Formula, Space group, System, Functional, Remark, Result, experiment
Sn2SbBr, No. 187, -, r²SCAN, -, compression modulus 36 GPa, -
Li3PS2Se2, No. 42, -, PBE, -, longest center-to-vertex distance in the P coordination polyhedron 2.230 Å, -
WSSe, No. 164, -2.4% biaxial strain in the (0001) plane, HSE06@PBE, -, calculated energy gap 1.21 eV, "WSSe (P3m1): optical gap = 1.9 eV (film, 1 layer, 0 K, photoluminescence)"
Ta-Co-Ag compound TaCo2Ag, No. 123, -, PBE, -, V/N 13.7 Å³ per atom, -
wurtzite cadmium telluride, No. 186, +2% biaxial strain in the (0001) plane, HSE06@PBE, -, calculated energy gap 1.17 eV, "CdTe (P63mc): band gap = 1.47 eV (film, UV-Vis absorption)"
K3CaNi2F9, P4/mmm, -, PBE+U, -, V/N 15.0 Å³ per atom, -
ordered In1.5Ga0.5O3, No. 146, -1% biaxial strain in the (0001) plane, PBEsol, -, out-of-plane strain ε_⊥ for the (0001) orientation 1.014 %, -
sodium cobalt manganese oxide (Na2CoMnO4), No. 119, -, PW91, doubtful, V/N 10.5 Å³ per atom, -
Ti-Ni-Al compound TiNiAl, No. 38, +1% uniaxial strain along [010], LDA, -, lattice constant a 7.792 Å; b-axis length 4.976 Å; lattice parameter c 8.239 Å; crystallographic density D_x 5.553 g cm⁻³; ⟨d_NN⟩ 2.448 Å; d_min(Ni–first shell) 2.336 Å, -
H2SeO3, No. 1, at 2 GPa, PBE0@PBE, -, calculated energy gap 6.63 eV, -
ordered Ga0.5Al0.5As0.25P0.75, No. 42, "+2% uniaxial strain along [010], other dimensions held", rSCAN, -, hole conductivity effective mass (directional harmonic mean) 0.257 m0, -
ordered HfS1.5Te0.5, No. 156, -, optB88-vdW, -, formation energy -1.61 eV/atom, -
ordered Al0.5In0.5N, No. 166, +1.5% uniaxial strain along [0001], SCAN, -, V/N 10.5 Å³ per atom, -
rocksalt scandium arsenide, No. 225, -, PBE, -, V/N 20.7 Å³ per atom, volume = 20.39 Å³/atom (diffraction)
beta′-MgAg, -, -1.5% biaxial strain in the (111) plane, SevenNet-0 (machine-learned potential), without LO-TO splitting, highest phonon wavenumber at q = 0 (without LO–TO splitting) 187 cm-1, -
Na2HOI, No. 62, -, PBE+D4, doubtful: it includes the strain energy of another functional's geometry, formation energy -1.40 eV/atom, -
3R-La2Ni7, -, +1% biaxial strain in the (0001) plane, PBEsol, -, D(E) averaged from about 0.4 eV below to about 0.4 eV above E_F 0.930 states/eV per atom; E_strain 1.916 meV/atom; average in-plane stress (tensile positive) 2.278 GPa, -
ordered Ge0.625Si0.375, No. 156, -1.2% uniaxial strain along [0001], PET-OMat-S (machine-learned potential), -, wavenumber of the lowest-lying optical phonon at the Brillouin zone centre (negative if imaginary) 53.43 cm-1, -
LiCl (lithium chloride), No. 186, +4.5% shear strain between [0001] and [11-20], LDA, without LO-TO splitting, highest phonon wavenumber at q = 0 (without LO–TO splitting) 378 cm-1, "LiCl (Fm-3m): highest zone-centre phonon = 201 cm⁻¹ (film, far-infrared transmission)"
Pd-Ni-Sn compound PdNiSn2, No. 26, +3% uniaxial strain along [010], PBEsol, -, lattice constant a 3.813 Å; b-axis length 6.406 Å; lattice parameter c 5.857 Å; crystallographic density D_x 9.344 g cm⁻³; ⟨d_NN⟩ 2.574 Å; d_min(Sn–first shell) 2.541 Å, -
Mn-Co-Pd compound Mn5Co4Pd, No. 123, -, PET-OMat-S (machine-learned potential), -, compression modulus 189 GPa, -
cobalt nickel silicide (CoNi3Si4), No. 146, -, PBE, -, V/N 11.3 Å³ per atom, -
PtTe2 (platinum ditelluride), -, "sheet, +2% biaxial strain in its plane", PBEsol, -, calculated smallest direct gap 0.867 eV, -
ordered Sn0.875Ge0.125O, No. 8, -, rev-vdW-DF2, -, hole conductivity effective mass (directional harmonic mean) 1.036 m0, -
ordered Ga1.5Al0.5NP, No. 35, +2.4% biaxial strain in the (001) plane, PBE, -, E_strain 9.242 meV/atom; average in-plane stress (tensile positive) 3.806 GPa, -
Si2GeO6, No. 5, -1.5% uniaxial strain along [100], PBE, -, lattice constant a 8.679 Å; b-axis length 5.014 Å; lattice parameter c 5.592 Å; crystallographic density D_x 3.068 g cm⁻³; ⟨d_NN⟩ 1.645 Å, -
HfZrSe4, P-4m2, -, WC, doubtful: the gap is so narrow that the bands may be inverted, m_e* 0.43 m0, -
BaCaPI, Pmm2, -, PBEsol, -, m_e* 0.36 m0, -
lithium silver germanide (LiAg2Ge), No. 225, -, PBE, -, D(E) averaged from about 0.2 eV below to about 0.2 eV above E_F 0.254 states/eV per atom; mean Fermi velocity ⟨v_F⟩ 9.788 10⁵ m/s, -
MgSb2VO6, No. 146, -, PBE+U, -, lattice constant a 5.653 Å; lattice parameter c 14.45 Å, -
zincblende Si0.5Sn0.5, -, -, HSE06, -, calculated energy gap 1.12 eV, -
scandium aluminum nitride (Sc2AlN3), No. 71, "+3% biaxial strain in the (001) plane, other dimensions held", CHGNet 0.3.0+D3(BJ) (machine-learned potential), -, E_strain 23.55 meV/atom; average in-plane stress (tensile positive) 12.15 GPa, -